CsBiZr₂O₆ (cesium bismuth zirconium oxide) (space group P4/mmm, tetragonal)
functional: GGA-PBEsol
remark: doubtful
directional harmonic mean hole mass ⟨1/m_h*⟩⁻¹: 1.905 mₑ

Sn₂VSe₆ (tin vanadium selenide), sheet
functional: GGA-PBEsol
E_vac − E_F: 5.66 eV

PbGe₃ (lead germanide) (space group P6₃mc, hexagonal)
functional: GGA-PBE
formation energy per atom: 0.19 eV/atom

NbMoN₂ (niobium molybdenum nitride) (space group P3̄m1, trigonal)
functional: GGA-PBEsol
atomic volume: 10.2 Å³ per atom

LuTaO₄ (lutetium tantalum oxide) (space group P2/c, monoclinic), ε_biax = +3% in the (001) plane, all other strains zero
functional: PET-OMAD-S (machine-learned potential)
strain energy: 17.57 meV atom⁻¹
average in-plane stress (σ_xx + σ_yy)/2 (tensile > 0): 6.678 GPa

Pt₂AuAg intermetallic (space group Pmm2, orthorhombic)
functional: SevenNet-0 (machine-learned potential)
atomic volume: 16.7 Å³ per atom

CdSiPSb (space group R3m, rhombohedral)
functional: PET-OMAD-S (machine-learned potential)
lowest ω_opt(Γ) (< 0 if imaginary): 17.97 cm^-1

LuAlO₃ (lutetium aluminum oxide) (space group R3c, rhombohedral)
functional: SevenNet-0 (machine-learned potential)
formation energy per atom: -3.35 eV/atom

K₂S₃ (potassium sulfide) (space group Cmc2₁, orthorhombic)
functional: PET-OMAD-S (machine-learned potential)
atomic volume: 26.1 Å³ per atom
lab value: volume = 27.08 Å³/atom (diffraction)

TiSnTe4 (space group P3m1)
functional: PBE+D3(BJ)
atomic volume: 28.5 Å³ per atom

HgTe (mercury telluride) (space group F4̄3m, cubic)
functional: LDA
isotropic shear modulus μ (Hill approximation): 12.26 GPa
VRH-averaged elastic modulus E: 34.34 GPa
total energy per atom referenced to the wurtzite (B4) structure: -6.82 meV atom⁻¹
polycrystalline transverse sound velocity: 1.207 km/s
Debye temperature from elastic constants: 127.6 K
lab value: shear modulus = 14.6 GPa (290 K, Hill average from single-crystal stiffnesses), Young's modulus = 39.4 GPa (290 K, Hill average from single-crystal stiffnesses), Debye temperature = 148 K (zincblende, calorimetric, low-temperature limit)

FeSi₂ (iron silicide) (space group P4/mmm, tetragonal)
functional: GGA-PBE
computed E_gap: 0.00 eV
lab value: FeSi2 (β, Cmce): band gap = 0.87 eV (pseudo-direct, approximate)